crystal  symmetry  measured  method  κ_lat along the a axis at room temperature from the phonon Boltzmann equation in r2SCAN [W/(m·K)]  κ_lat,b (300 K, BTE, r2SCAN) [W/(m·K)]  κL,c(300 K) from DFT (r2SCAN) + phonon BTE [W/(m·K)]  r2SCAN BTE mean free path Λ50 at 50% thermal conductivity accumulation at room temperature [nm]  average LTC at room temperature excluding isotope scattering, from r2SCAN Boltzmann transport calculations [W/(m·K)]  Γ_4ph/Γ_total of heat-carrying phonons at room temperature (r2SCAN, BTE) [%]
diaspore-type GaO(OH)  -  -  DFT (r2SCAN)  8.69  17.52  9.66  39.4  12.05  4.0
MgScAlO4  R3m  MgScAlO4 (R-3m): thermal conductivity = 4.2 W/(m K) (295 K, laser flash); MgScAlO4 (R-3m): thermal conductivity = 6.2 W/(m K) (295 K, dc heated bar)  DFT (r2SCAN)  26.08  26.08  17.70  79.1  23.43  6.1